{"formula": "L21 NbCo2Al", "case": "+1.6% biaxial strain in the (001) plane, other dimensions held", "xc": "GGA-PBEsol", "calculated band-gap energy [eV]": 0.00}
{"formula": "RbH2I", "sg": "#59", "xc": "r²SCAN", "average electron effective mass [m0]": 0.47}
{"formula": "MgMoAu2", "sg": "#123", "case": "on the lattice of MgMoIr2", "xc": "GGA-PBEsol", "mean density of states in a window of roughly ±0.2 eV centred on E_F [states/eV per atom]": 0.421, "Fermi velocity averaged over the Fermi surface [10⁵ m/s]": 5.768, "direction-averaged Drude plasma frequency [eV]": 6.054, "ω_p (basal plane) [eV]": 6.958, "ρ_0λ averaged over transport directions [10⁻¹⁶ Ω m²]": 10.53, "ρ_0λ within the basal plane [10⁻¹⁶ Ω m²]": 8.200}
{"formula": "cubic SrF2", "sg": "#225", "case": "started as fluorite", "experimental value": "volume = 15.54 Å³/atom (diffraction)", "xc": "PET-OMAD-S (machine-learned potential)", "average volume per atom [Å³ per atom]": 15.9}
{"formula": "Co6ZnGaSn4", "sg": "#191", "xc": "PET-OMat-S (machine-learned potential)", "average volume per atom [Å³ per atom]": 16.5}
{"formula": "NiSnF6", "sg": "#148", "case": "-2% uniaxial strain along [0001]", "xc": "MACE-MPA-0 (machine-learned potential)", "softest optical mode frequency at q = 0 (negative if unstable) [1/cm]": 114.8}
{"formula": "ZrCu2Si2", "sg": "#139", "xc": "r²SCAN", "average volume per atom [Å³ per atom]": 14.2}
{"formula": "MnNiCu", "sg": "I4mm", "xc": "r²SCAN", "softest optical mode frequency at q = 0 (negative if unstable) [1/cm]": 214.2}